Simulation summary

According to PBEsol, NaCuSe in P4/nmm, #129 (+2% uniaxial strain along [110], other dimensions held) has a lowest Γ-point phonon frequency excluding acoustic modes (imaginary reported as negative) of 42.07 cm⁻¹.
At the GFN1-xTB (tight binding) level, beta-Sn shows an average volume per atom of 22.2 Å3/atom. Measurements on Sn (I41/amd) find a volume of 27.06 Å³/atom (298 K, diffraction).
According to PBE, Ir2PtNiSi4 in Pm (+4.5% uniaxial strain along [001]) has a lattice constant a of 5.414 Å, a length of lattice vector b of 3.395 Å, a unit cell dimension c of 6.283 Å, a density ρ of 10.79 g/cm^3, a mean nearest-neighbour distance of 2.407 Å and a shortest Pt–neighbor distance in the first coordination shell of 2.429 Å.
At the HSE06@PBE level, Li2TaSbO6 in R-3 shows a theoretical bandgap of 4.94 eV.
According to HSE06@PBE, CdP in Pbca, #61 has a theoretical bandgap of 1.08 eV.
According to GFN1-xTB (tight binding), In5NP4 in R3m, #160 has a modulus of rigidity (Hill average) of 24.08 GPa, a Young's modulus E in the Hill approximation of 64.39 GPa, an elastic stiffness constant C11 of 103.5 GPa, an elastic stiffness constant C12 of 49.60 GPa, an elastic stiffness constant C13 of 43.96 GPa and an elastic stiffness constant C33 of 110.1 GPa.
According to HSE06@PBE, TaNbO5 in P1 (remark: doubtful: the cell's symmetry or starting geometry may have kept it from a lower structure) has a theoretical bandgap of 3.67 eV.
At the PET-MAD-S 1.6 (machine-learned potential) level, ordered Hf0.5Zr0.5C in P4/mmm, #123 (-3.6% uniaxial strain along [001]) shows a lowest Γ-point phonon frequency excluding acoustic modes (imaginary reported as negative) of 173.1 cm⁻¹.